Calculated properties

| crystal | space group | case | functional | remark | result | measured |
|---|---|---|---|---|---|---|
| SrPb₂F₆ | Immm | - | SevenNet-0 (machine-learned potential) | - | heat of formation -2.89 eV/atom | - |
| HfTi₂S₃ | P6̄2c | - | PBEsol | - | D(E) averaged from about 0.4 eV below to about 0.4 eV above E_F 0.257 states/eV per atom; arithmetic mean of the Voigt and Reuss shear moduli 105.6 GPa; Hill-averaged Young's modulus 258.8 GPa; Γ-point frequency of the computational cell's topmost phonon branch 390.2 cm-1; TiS–HfS mixing energy (P6̄m2 endmembers as reference) 18.38 meV/atom; Poisson's ratio (Voigt–Reuss–Hill average) 0.226 | - |
| ScAgS2 | P-421m | - | PET-OMat-S (machine-learned potential) | - | bulk modulus B 70 GPa | - |
| Au₂Cu₃ | I4/mmm | external pressure of 12 GPa | optB88-vdW | - | D(E) averaged from about 0.2 eV below to about 0.2 eV above E_F 0.277 states/eV per atom | - |
| MgTa2O6 | P42/mnm | +1.6% uniaxial strain along [110] | HSE06 | - | lattice parameter along the a axis 4.762 Å; lattice constant c 9.142 Å; ρ 7.724 g/cm3; avg. NN distance r_NN 1.987 Å; distance from magnesium to the closest atom in its first coordination shell 2.083 Å; maximum distance from Mg to its first-shell neighbors 2.131 Å | unstrained MgTa2O6 (trirutile, P42/mnm): a = 4.713, c = 9.187 Å |
| CsKBrI | R3m | +2% strain along the [0001] axis, no transverse cell relaxation | DD-r²SCANH | - | computed band-gap energy 6.49 eV | - |
| PdAuIn₄ | P4/mmm | - | PET-OMat-S (machine-learned potential) | - | frequency of the lowest Γ-point optical mode (negative values denote imaginary frequencies) 69.97 cm-1 | - |
| Ga2Al3P4As | Imm2 | - | PBEsol | - | aggregate compressional wave velocity V_P 6.590 km s⁻¹; speed of sound (shear waves, polycrystal) 3.741 km s⁻¹; elastic Debye temperature θ_D 450.4 K | - |
| CaIn₂O₄ | P2₁/m | - | rMS-RPBEl | - | heat of formation -1.77 eV/atom | - |
| VPd₅ | Cmmm | - | PBEsol | - | average volume per atom 14.2 Å3/atom | - |
| RbKPdBr₄ | Pmmm | external pressure of 3 GPa | vdW-DF2 | - | average volume per atom 31.6 Å3/atom | - |
| ScTiRh | P4/nmm | - | PBEsol+SOC | - | D(E) averaged from about 0.2 eV below to about 0.2 eV above E_F 0.920 states/eV per atom | - |
| CrWMo₂Pt₈ | I4/mmm | - | MACE-MPA-0 (machine-learned potential) | doubtful: the cell and its end members may not have kept one structure | WMoPt₄–CrMoPt₄ mixing energy (P4/mmm endmembers as reference) 1.618 meV/atom | - |
| Ca₂SnSe₂S | Imm2 | - | r²SCAN | - | lattice parameter along the a axis 4.167 Å; b 5.910 Å; lattice constant c 12.57 Å; ρ 4.170 g/cm3; avg. NN distance r_NN 2.919 Å; distance from tin to the closest atom in its first coordination shell 2.954 Å | - |
| RuSe₂ | C2/m | +3.6% shear, axes [001] and [010] | SCAN+rVV10 | - | strain energy 5.723 meV/atom; shearing stress 2.500 GPa | - |
| Ca₃SSe₂ | P3̄m1 | external pressure of 0.5 GPa | PET-OMat-S+D3(BJ) (machine-learned potential) | - | isotropic average of the lattice thermal conductivity tensor at 300 K 9.363 W/mK; κ_lat ⊥ c at 300 K 9.786 W/mK; c-axis component of the lattice thermal conductivity tensor at 300 K 8.516 W/mK; average lattice thermal conductivity of the isotopically pure crystal at 300 K 9.896 W/mK | - |
| HfZr₃O | Pm3̄m | - | HSE06 | doubtful: it includes the strain energy of another functional's geometry | heat of formation -1.12 eV/atom | - |
| ZnGa₂Se₄ | P4̄2m | - | HISS | - | average volume per atom 23.8 Å3/atom | - |
| Ta₂Nb₂Co₄Si₃Ge | I4̄2m | - | HSE06 | - | average volume per atom 14.5 Å3/atom | - |
| GaAl₃PSb₃ | R3m | - | PET-MAD-S 1.6 (machine-learned potential) | - | bulk modulus B 54 GPa | - |
| rutile VO2 | P42/mnm | +2% uniaxial strain along [110] | HSE12s | - | average volume per atom 9.8 Å3/atom | unstrained VO2 (P42/mnm): volume = 9.77 Å³/atom (diffraction) |
| Th₂NSbO | P3m1 | - | HISS | - | computed band-gap energy 0.35 eV | - |
| InAlB2N4 | Pm | -2.25% uniaxial strain along [001], other dimensions held | HSE06 | - | computed lowest direct bandgap 3.737 eV | - |
| CuAlO₂ | Pna2₁ | - | r²SCAN | - | heat of formation -2.09 eV/atom | - |